Computed values

cubic BaZrO3 (Pm-3m)
functional: r2SCAN meta-GGA
formation energy per atom: -3.60 eV/atom
measured: formation enthalpy = -1780 kJ/mol (298 K, Barin's thermochemical tables)

AgCuF3 (P-1)
functional: r2SCAN meta-GGA
formation energy per atom: -1.58 eV/atom

BiS2 (C2/m, monoclinic)
functional: r2SCAN+rVV10
formation energy per atom: -0.37 eV/atom

CuYbSi (P6_3/mmc, hexagonal)
functional: r2SCAN meta-GGA
formation energy per atom: -0.57 eV/atom

Ti2.5Mn2.5Ge3 (P63/mcm), random alloy
functional: r2SCAN meta-GGA
formation energy per atom: -0.46 eV/atom

VSrO3 (P2_1/m, monoclinic)
functional: r2SCAN+U
formation energy per atom: -2.93 eV/atom

In6TeO12 (R-3, rhombohedral)
functional: r2SCAN meta-GGA
formation energy per atom: -1.72 eV/atom

Cd0.875Rh0.125Se (P63mc), random alloy
functional: r2SCAN+rVV10
formation energy per atom: -0.58 eV/atom

PtSeS (R-3m, rhombohedral)
functional: r2SCAN+rVV10
formation energy per atom: -0.42 eV/atom

La3As2 (R-3m, rhombohedral)
functional: r2SCAN+rVV10
formation energy per atom: -1.41 eV/atom

Ti2Ga0.25Ge0.75C (P6_3/mmc, hexagonal), disordered solid solution
functional: r2SCAN meta-GGA
formation energy per atom: -0.89 eV/atom

W2O3(PO4)2 (Pnma)
functional: r2SCAN meta-GGA
formation energy per atom: -2.31 eV/atom

Zr2Se (Pnnm, orthorhombic)
functional: r2SCAN meta-GGA
formation energy per atom: -1.06 eV/atom

PtSn4 (Ccce)
functional: r2SCAN meta-GGA
formation energy per atom: -0.22 eV/atom

TiTe4 (P4/mcc, tetragonal)
functional: r2SCAN+rVV10
formation energy per atom: -0.47 eV/atom

V1.5Ti1.5O5 (C2/c, monoclinic), disordered solid solution
functional: r2SCAN+U
formation energy per atom: -2.91 eV/atom

FexY1−xPd3 (x = 0.25) (Pm-3m, cubic), disordered solid solution
functional: r2SCAN meta-GGA
formation energy per atom: -0.68 eV/atom

Ba0.25Ca0.75MoO4 (I41/a), random alloy
functional: r2SCAN meta-GGA
formation energy per atom: -2.74 eV/atom

InAs0.378Sb0.622 (F-43m), random alloy
functional: r2SCAN+rVV10
formation energy per atom: -0.25 eV/atom

CuLaCa (I4mm, tetragonal)
functional: r2SCAN+rVV10
formation energy per atom: -0.01 eV/atom

Ru2Ca4O9 (P2_1/c, monoclinic)
functional: r2SCAN meta-GGA
formation energy per atom: -2.36 eV/atom

MgTixGe1−xO3 (x = 0.25) (R-3, rhombohedral), disordered solid solution
functional: r2SCAN meta-GGA
formation energy per atom: -2.56 eV/atom

β-InSe
functional: r2SCAN+rVV10
formation energy per atom: -0.65 eV/atom
measured: InSe (phase not stated): formation enthalpy = -28.2 kcal/mol, or -0.611 eV/atom (298 K, combustion calorimetry)

HgPF6I (P1, triclinic)
functional: r2SCAN+rVV10
formation energy per atom: -2.26 eV/atom

MgTe1−xSex (x = 0.25) (P6_3mc, hexagonal), disordered solid solution
functional: r2SCAN+rVV10
formation energy per atom: -1.12 eV/atom

CaVxSn1−xO3 (x = 0.5) (Pnma, orthorhombic), disordered solid solution
functional: r2SCAN+U
formation energy per atom: -2.74 eV/atom

Pd0.25Ni0.75Te2 (P-3m1), random alloy
functional: r2SCAN+rVV10
formation energy per atom: -0.27 eV/atom

NbLaBa2O6 (C2/m, monoclinic)
functional: r2SCAN meta-GGA
formation energy per atom: -3.30 eV/atom

1T-CrTe2 (P-3m1, trigonal)
functional: r2SCAN+rVV10
formation energy per atom: -0.36 eV/atom

TaS3 (P21/m)
functional: r2SCAN+rVV10
formation energy per atom: -0.92 eV/atom

In0.633Ru0.367Sb (F-43m), random alloy
functional: r2SCAN+rVV10
remark: The cell didn't keep the structure that is given, since its atoms moved up to 1.9 Å from their sites and it was strained by 8%, so its values are those of a distorted form
formation energy per atom: 0.03 eV/atom

FeMnTe2 (P-4m2, tetragonal)
functional: r2SCAN+rVV10
formation energy per atom: -0.26 eV/atom